Within SevenNet-0 (machine-learned potential), YSeF (yttrium fluoroselenide) (P63mc) is found to have an elastic tensor component C44 of 9.12 GPa, a ν (Hill average) of 0.368, a speed of sound (longitudinal, polycrystalline) of 4.051 km s⁻¹, a S-wave velocity of the polycrystalline material of 1.853 km s⁻¹ and a Debye temperature from elastic constants of 223.4 K.
Within MACE-MPA-0 (machine-learned potential), MoNiAs (P-62m) is found to have a lowest zone-center optical phonon frequency (negative if imaginary) of 73.73 1/cm.
Within MACE-MPA-0 (machine-learned potential), TiVZn4 (F-43m) (remark: not the ground state) is found to have an atomic volume of 14.6 Å^3/atom.
Within PET-OMat-S (machine-learned potential), MgScPdNi (F-43m) is found to have a shear modulus (VRH average) of 31.46 GPa, a VRH-averaged elastic modulus E of 85.57 GPa, an elastic tensor component C11 of 121.8 GPa, an elastic tensor component C12 of 91.82 GPa, an elastic tensor component C44 of 51.48 GPa and a ν (Hill average) of 0.360.
MgHg3SeTe3 (R3m) was studied in DFT-LDA, where its heat of formation equals -0.33 eV/atom.
Within AM05, GaB4As5 (Cm) is found to have a directional harmonic mean hole mass ⟨1/m_h*⟩⁻¹ of 0.237 m_0.
ordered GaSb0.5As0.5 (Cm) was studied in PET-OMAD-S (machine-learned potential), where its highest zone-center phonon frequency of the computed cell equals 247.5 1/cm and its mixing energy relative to GaSb and GaAs in the R-3m structure equals 6.863 meV atom⁻¹.
Mg2ZnCd3Se4Te2 (Cm) was studied in SCAN+rVV10 (remark: doubtful: it includes the strain energy of another functional's geometry), where its heat of formation equals -0.76 eV/atom.
ordered Cs1.5Rb0.5Te (P-4m2) (+1.5% biaxial strain in the (001) plane, other dimensions held) was studied in DFT-LDA, where its strain energy equals 2.122 meV atom⁻¹ and its average of the two in-plane principal stresses (tension taken as positive) equals 0.437 GPa.
Within DFT-LDA, VHfCN (P4/nmm) is found to have a calculated energy band gap of 0.00 eV.
LaMgPtGe2 (I-4m2) was studied in r2SCAN meta-GGA, where its ab-plane electron-phonon resistivity at 300 K equals 19.89 μΩ-cm, its e-ph resistivity at 300 K (I ∥ c) equals 25.91 μΩ-cm, its electron-phonon coupling strength λ equals 0.287 and its electron mean free path at 300 K equals 11.07 nm.
Tl2SBr6 (Fm-3m) was studied in HSE06 hybrid DFT, where its heat of formation equals -0.41 eV/atom.
In (indium) (Cmcm) was studied in DFT-LDA (remark: without LO-TO splitting), where its ω_max(Γ) equals 126 1/cm.
Within r2SCAN meta-GGA, AgAlS2 (P3m1) is found to have an atomic volume of 18.3 Å^3/atom. In experiments on it, the volume is 18.14 Å³/atom (diffraction).
Within DFT (PBEsol), Ru3Pt (Pm-3m) is found to have a D(E) averaged from about 0.4 eV below to about 0.4 eV above E_F of 1.023 states/eV per atom, a shear modulus (VRH average) of 209.0 GPa, a VRH-averaged elastic modulus E of 519.0 GPa, a highest zone-center phonon frequency of the computed cell of 188.7 1/cm, a ν (Hill average) of 0.242 and a speed of sound (longitudinal, polycrystalline) of 6.378 km s⁻¹.
Within HSEsol, monoclinic gallium(II) telluride (+4.5% uniaxial strain along [010], other dimensions held) is found to have a calculated minimum direct energy gap of 1.292 eV. When unstrained GaTe (monoclinic, C2/m) is measured, the band gap is 1.7 eV.